r²SCAN run on Ag2 Au4 La1 Mg1 [R-3m, No. 166] finished: mean atomic volume = 20.4 Å^3/atom
r²SCAN run on Ti6MoCo5 [Cmmm] finished: mean atomic volume = 13.7 Å^3/atom
r²SCAN run on Dion–Jacobson layered perovskite potassium calcium niobate [P21/m, No. 11] finished: mean atomic volume = 13.8 Å^3/atom [expt.: volume = 13.85 Å³/atom (diffraction)]
r²SCAN run on F6 Na1 Rb1 Zn2 [P4/mmm, No. 123] finished: mean atomic volume = 13.2 Å^3/atom
r²SCAN run on Ag1 Pd1 Sn4 [P4/mmm, No. 123] finished: mean atomic volume = 24.1 Å^3/atom
r2SCAN+rVV10 run on MgIn3Bi2 [I41/amd] finished: mean atomic volume = 28.1 Å^3/atom
r²SCAN run on TiO(SeO4) [Pnma] finished: mean atomic volume = 14.9 Å^3/atom
r²SCAN run on Al2 Ni2 Sc1 [P4/nmm, No. 129] finished: mean atomic volume = 15.0 Å^3/atom
r²SCAN run on Al1 Ni1 Tb1 [P-62m, No. 189] finished: mean atomic volume = 18.0 Å^3/atom [expt.: volume = 18.21 Å³/atom (diffraction)]
r2SCAN+rVV10 run on K1 Li2 S4 V1 [Ama2, No. 40] finished: mean atomic volume = 24.0 Å^3/atom
r²SCAN run on Au6 Cu5 Ni1 [Immm, No. 71] finished: mean atomic volume = 14.4 Å^3/atom
r²SCAN run on Li3 Mg13 [Amm2, No. 38] finished: mean atomic volume = 21.9 Å^3/atom
r2SCAN+U run on Cl6 Fe1 K2 Li1 [Fm-3m, No. 225] finished: mean atomic volume = 23.9 Å^3/atom
r2SCAN+U run on Cs2InCrF6 [Fm-3m] finished: mean atomic volume = 18.9 Å^3/atom
r²SCAN run on F10 Pu1 Rb4 [P4/m, No. 83] finished: mean atomic volume = 19.6 Å^3/atom
r²SCAN run on Al7 Au2 Sr3 [R-3m, No. 166] finished: mean atomic volume = 21.7 Å^3/atom
r²SCAN run on Cu2 Mn1 S4 Zr1 [I-42m, No. 121] finished: mean atomic volume = 20.3 Å^3/atom
r2SCAN+U run on F8 Np1 Rb3 [I4/mmm, No. 139] finished: mean atomic volume = 19.1 Å^3/atom
r2SCAN+U run on NaMn2AsO6 [R3] finished: mean atomic volume = 10.6 Å^3/atom
r2SCAN+U run on Cr1 F8 In2 Pb1 [P-1, No. 2] finished: mean atomic volume = 15.5 Å^3/atom
r2SCAN+U run on Cl11 Nb3 Tl1 V1 [Pnma, No. 62] finished: mean atomic volume = 24.1 Å^3/atom [expt.: volume = 23.12 Å³/atom (293 K, diffraction)]
r²SCAN run on stibiotantalite (TaSbO4) finished: mean atomic volume = 13.6 Å^3/atom [expt.: TaSbO4 (Pnna): volume = 13.37 Å³/atom (diffraction)]
r²SCAN run on Al2 B1 Ru2 Sr1 [P4/mmm, No. 123] finished: mean atomic volume = 17.0 Å^3/atom
r²SCAN run on Sm2ReO5 [P4/n] finished: mean atomic volume = 13.4 Å^3/atom
r²SCAN run on Hf1 Rh2 Sc1 [P4/mmm, No. 123] finished: mean atomic volume = 16.9 Å^3/atom
r²SCAN run on Rh2 Si2 Sr1 [Fddd, No. 70] finished: mean atomic volume = 19.2 Å^3/atom
r²SCAN run on Al1 Ca2 O4 [I4/mmm, No. 139] finished: mean atomic volume = 11.5 Å^3/atom
r2SCAN+rVV10 run on Se4 Te2 V3 [P3m1, No. 156] finished: mean atomic volume = 22.9 Å^3/atom
r2SCAN+rVV10 run on Ga2 Rb2 Se3 [C2/m, No. 12] finished: mean atomic volume = 29.4 Å^3/atom
r²SCAN run on Ag4 Ca1 In4 [I4/m, No. 87] finished: mean atomic volume = 23.1 Å^3/atom
r²SCAN run on Ag2 Cr2 P1 S6 [C2/m, No. 12] finished: mean atomic volume = 19.5 Å^3/atom
r²SCAN run on Pd1 Zn4 Zr1 [P6/mmm, No. 191] finished: mean atomic volume = 15.4 Å^3/atom